Computed values

[r2SCAN] Ta2BeNb3 in R-3m: cell volume per atom = 17 Å^3/atom
[PBEsol+DMFT] MgNiPdAl in I4/mmm: largest persistent d-electron local moment in the paramagnet = 0.070 μB, largest instantaneous d-shell moment m_inst = 0.898 μB, mass enhancement factor = 1.140
[LDA] TeAsBr in P3m1: direction-averaged hole mass mh (harmonic mean) = 0.493 m_0, Voigt–Reuss–Hill shear modulus = 21.01 GPa, E_VRH = 52.50 GPa, elastic stiffness coefficient c11 = 83.67 GPa, elastic stiffness coefficient c12 = 21.67 GPa
[r2SCAN] K4SeS5 in Cm: E_f = -1.0 eV per atom
[r2SCAN] CsRb2Ir3S6 in Cm, -1% biaxial strain in the (001) plane: cell volume per atom = 21 Å^3/atom
[r2SCAN+rVV10] T′-La2CuO4 in I4/mmm: cell volume per atom = 14 Å^3/atom [expt.: La2CuO4 (Cmce): volume 13.63 Å³/atom (diffraction)]
[HISS+SOC] FrK3Br4 in Cmmm, on the lattice of FrK3Cl4: computed band gap = 5.8 eV
[PBEsol] Y4CSeS2 in P2/m: E_f = -1.7 eV per atom
[r2SCAN] ZrMoN2 in P312, on the lattice of TiMoN2: intrinsic resistivity at 300 K = 86 uOhm cm
[PBEsol] La6MoO12 in R-3, at 6 GPa: cell volume per atom = 15 Å^3/atom
[r2SCAN] zircon LuVO4, +2.4% biaxial strain in the (001) plane, other dimensions held: E_strained − E_unstrained = 13.78 meV/atom, ⟨σ∥⟩ (tension positive) = 6.685 GPa
[MACE-MPA-0 (machine-learned potential)] LiCu2VS3Se in Cm: cell volume per atom = 23 Å^3/atom